Calculated properties

SnO [Pca2<sub>1</sub>], sheet, 1 layer
functional: r²SCAN+rVV10
average nearest-neighbour interatomic distance: 2.106 Å
thickness d from the bottommost to the topmost atom: 2.575 Å
unit-cell parameter a: 5.053 Å
b-axis length: 5.432 Å

Pd3In [Pmmn]
functional: r²SCAN+SOC
ΔH<sub>f</sub>: -0.49 eV/atom
expt.: Pd3In (I4/mmm): formation enthalpy = -212.6 kJ/mol (powder, 320 K, liquid-tin solution calorimetry)

ScAsTe [P4/nmm], (100) surface, 3.9 Å film
functional: HSE12s+SOC
calculated minimum vertical band gap: 0.718 eV

perovskite-type CdGeO<sub>3</sub>, point defect Bi<sub>Ge</sub>, 1 in 8
functional: DFT-PBEsol
calculated largest E<sub>g</sub> near the Fermi energy: 1.052 eV
calculated HOMO-LUMO gap: 0.000 eV

ZrHf<sub>3</sub>O<sub>8</sub> [Pm], point defect Zr<sub>Hf</sub><sup>0</sup> (site 3 of 3), 48-atom cell
functional: DFT (LDA)
calculated largest E<sub>g</sub> near the Fermi energy: 3.108 eV
calculated HOMO-LUMO gap: 3.108 eV

MgZrAg [P4/nmm], (110) surface, 11.6 Å film
functional: hybrid DFT (HSE06)
calculated energy band gap: 0.00 eV

Zr5Ru [C2/m], Ti substituting for Zr (13-fold site), 1 in 30
functional: hybrid DFT (HSE06)
substitution energy E<sub>sub</sub>: 0.30 eV

Mn3Ga2Al2 [C2/m]
functional: SevenNet-l3i5 (machine-learned potential)
Hill-averaged shear modulus G<sub>H</sub>: 30.50 GPa
Hill-averaged Young's modulus: 83.21 GPa
VRH Poisson's ratio: 0.364
polycrystalline longitudinal elastic wave velocity v<sub>l</sub>: 4.764 km s⁻¹
transverse elastic wave velocity in the polycrystal: 2.203 km s⁻¹
Debye temperature from elastic wave velocities: 310.1 K